Calculated properties

* rhombohedral Ba₂HPd (R3̄m): GGA-PBEsol formation energy -0.40 eV/atom
* tetragonal Ca₂InNi₆ (I4₁/amd): r2SCAN meta-GGA formation energy -0.15 eV/atom
* tetragonal GeNiPr (I4₁md): GGA-PBEsol formation energy -0.72 eV/atom
* hexagonal Ga₂Sc (P6/mmm): r2SCAN meta-GGA formation energy -0.61 eV/atom
* hexagonal GaO₅Ra₂Sc (P6₃/mmc): r2SCAN meta-GGA formation energy -2.94 eV/atom
* monoclinic I₄MgSn (C2/m): vdW-DF-cx formation energy -0.78 eV/atom
* triclinic AlMo₆S₈ (P1): r2SCAN meta-GGA formation energy -0.84 eV/atom
* cubic Cu₃PS₄ (P4̄3m): r2SCAN+rVV10 formation energy -0.34 eV/atom
* hexagonal AsLiS₂Tm₂ (P6₃/mmc): r2SCAN meta-GGA formation energy -1.98 eV/atom
* orthorhombic B₄UW (Cmmm): r2SCAN meta-GGA formation energy -0.54 eV/atom
* monoclinic Ca₂Ni₂O₅ (C2): r2SCAN+U formation energy -1.86 eV/atom
* hexagonal Ca₂Si (P6₃/mmc): r2SCAN meta-GGA formation energy -0.49 eV/atom; vs experiment: Ca2Si (Pnma): formation enthalpy = -168 kJ/mol (powder, 298 K, Knudsen effusion mass spectrometry and microbalance)
* TlSnI3 (Pnma): r2SCAN+rVV10 formation energy -0.61 eV/atom
* tetragonal BiF₄K (I4₁/amd): r2SCAN meta-GGA formation energy -2.76 eV/atom
* trigonal PtSTe (P3m1): r2SCAN+D4 formation energy -0.39 eV/atom
* tetragonal BaN₈Na₂V₄ (P4mm): r2SCAN meta-GGA formation energy -0.94 eV/atom